LuTaO4 (lutetium orthotantalate) (P2/c, No. 13) | PBE0@PBE | theoretical E_gap 7.01 eV
2H-tungsten(IV) sulfide (P63/mmc, No. 194), 2D sheet, 4-layer | r²SCAN+D3(BJ) | theoretical E_gap 1.28 eV; vs measured: WS2 (2H monolayer, P63/mmc): optical gap 1.95 eV (monolayer, film, 280 K, photoluminescence)
PdIr (R-3m), (10-11) surface, 7.1 Å film | GGA-PBEsol | theoretical E_gap 0.00 eV
Y2HfGeO7 (Cm, No. 8) | HSE06@PBE | theoretical E_gap 6.07 eV
TiTaC2 (R-3m, No. 166), (11-20) face, thickness t = 6.2 Å | WC | theoretical E_gap 0.00 eV
Pd2PbGe (Pmn21, No. 31) | DFT-LDA | theoretical E_gap 0.00 eV
Nb2O5 (niobia) (Cm, No. 8) | HSE06@PBE | theoretical E_gap 4.51 eV; vs measured: Nb2O5 (amorphous): band gap 3.4 eV
BiSbTe3 (R3m, No. 160), 2D sheet, 2-layer | HSE06@PBE | theoretical E_gap 0.69 eV
ordered Ba0.5Ca0.5TiO3 (P4mm, No. 99) | GGA-PBEsol | theoretical E_gap 1.77 eV
L12 Ag3Au (Pm-3m, No. 221), (111) face, thickness t = 7.0 Å | GGA-PBE | theoretical E_gap 0.00 eV
ordered CdS0.2Te0.8 (R3m, No. 160), (11-20) face, thickness t = 6.9 Å | GGA-PBE | theoretical E_gap 1.44 eV
IrRhAl2 (P4/mmm, No. 123), (110) face, thickness t = 6.3 Å | DFT-LDA | theoretical E_gap 0.00 eV